Calculations on hexagonal Ti₄Fe₃Zn₅ intermetallic [P6̄m2] with r2SCAN meta-GGA yield a formation energy per atom of -0.2 eV per atom.
Calculations on In3C2 [P-3m1] with r2SCAN meta-GGA yield a formation energy per atom of 0.9 eV per atom.
Calculations on monoclinic Au₂RuTe₃ (gold ruthenium telluride) [C2/c] (spin polarization neglected) with r2SCAN+rVV10 yield a formation energy per atom of -0.2 eV per atom.
Calculations on orthorhombic GeSe₂ (germanium diselenide) [Pna2₁] with r2SCAN+rVV10 yield a formation energy per atom of -0.3 eV per atom. As measured, GeSe2 (P21/c) has a formation enthalpy of -102 kJ/mol (by combustion calorimetry in fluorine).
With r2SCAN+U+rVV10, we obtain for monoclinic CuCoO₅As [C2/m] a formation energy per atom of -1.1 eV per atom.
Calculations on Na2BiIO6 [R-3] with r2SCAN+rVV10 yield a formation energy per atom of -1.2 eV per atom.
With r2SCAN meta-GGA, we obtain for trigonal CaZn₂F₆ (calcium zinc fluoride) [P3̄1m] a formation energy per atom of -3.1 eV per atom.
Calculations on orthorhombic Sr₂MgO₆S [Pca2₁] with r2SCAN meta-GGA yield a formation energy per atom of -2.6 eV per atom.
Calculations on orthorhombic Ag₃ScZrTe₅ (silver scandium zirconium telluride) [C222₁] with r2SCAN+rVV10 yield a formation energy per atom of -0.6 eV per atom.
Calculations on orthorhombic VCr₂Cu intermetallic [Cmme] with r2SCAN meta-GGA yield a formation energy per atom of 0.0 eV per atom.
Calculations on triclinic Ag₄RuO₅ (silver ruthenium oxide) [P1̄] with r2SCAN meta-GGA yield a formation energy per atom of -0.5 eV per atom.
With r2SCAN meta-GGA, we obtain for InTaO2 [P21/c] a formation energy per atom of -2.1 eV per atom.
With r2SCAN meta-GGA, we obtain for monoclinic Sc₂Ir₂B (scandium iridium boride) [C2/c] a formation energy per atom of -0.8 eV per atom.
With r2SCAN meta-GGA, we obtain for triclinic Hf₂GeO₂ [P1̄] a formation energy per atom of -2.5 eV per atom.
Calculations on monoclinic HgThMoSe₆ (mercury thorium molybdenum selenide) [Pc] with r2SCAN+rVV10 yield a formation energy per atom of -0.9 eV per atom.
With DFT (PBEsol), we obtain for orthorhombic Co₅Rh₆Al₅ intermetallic [Pmma] a formation energy per atom of -0.7 eV per atom.
Calculations on BaLa2Ga2As4 [R-3m] with r2SCAN meta-GGA yield a formation energy per atom of -1.1 eV per atom.
With r2SCAN meta-GGA, we obtain for La3Si3Sb [C2/m] a formation energy per atom of -0.9 eV per atom.
Calculations on orthorhombic HfSi₂N₄ [Pnma] with r2SCAN meta-GGA yield a formation energy per atom of -1.4 eV per atom.
Calculations on orthorhombic Ru₃P₄ (ruthenium phosphide) [Pnma] with r2SCAN+rVV10 yield a formation energy per atom of -0.6 eV per atom.
Calculations on orthorhombic VCr₂C₂ (vanadium chromium carbide) [Cmcm] (spin polarization neglected) with r2SCAN meta-GGA yield a formation energy per atom of -0.1 eV per atom.
Calculations on trigonal YRhGaSb₃ (yttrium rhodium gallium antimonide) [P3m1] with r2SCAN+rVV10 yield a formation energy per atom of -0.7 eV per atom.
With r2SCAN+U, we obtain for Cu15Fe3Sc15GaAlTiO38N [P3] a formation energy per atom of -2.5 eV per atom.
Calculations on Zn2Ni2O5 [Pc] with r2SCAN+U yield a formation energy per atom of -1.2 eV per atom.
With r2SCAN meta-GGA, we obtain for tetragonal AlGaMnSmGe [P4/nmm] a formation energy per atom of -0.6 eV per atom.
Calculations on TiIrO4 [Cmmm] with r2SCAN meta-GGA yield a formation energy per atom of -2.1 eV per atom.
With r2SCAN+rVV10, we obtain for orthorhombic Y₂Te₂S [Pbcn] a formation energy per atom of -1.9 eV per atom.
With r2SCAN meta-GGA, we obtain for Zn3HfO5 [Pca21] a formation energy per atom of -2.3 eV per atom.
With r2SCAN meta-GGA, we obtain for hexagonal ThC (thorium monocarbide) [P6₃/mmc] a formation energy per atom of -0.4 eV per atom. Experimentally, ThC (Fm-3m) has a formation enthalpy of -29.6 kcal/mol (298.15 K, combustion calorimetry).
Calculations on trigonal Mo₂Re₂H₃ (molybdenum rhenium hydride) [P3m1] with r2SCAN meta-GGA yield a formation energy per atom of 0.1 eV per atom.
Calculations on orthorhombic NiZrWN₄ (nickel zirconium tungsten nitride) [Imma] with r2SCAN meta-GGA yield a formation energy per atom of -0.7 eV per atom.
With r2SCAN meta-GGA, we obtain for trigonal Mg₅VO₆ (magnesium vanadium oxide) [P3̄m1] a formation energy per atom of -2.8 eV per atom.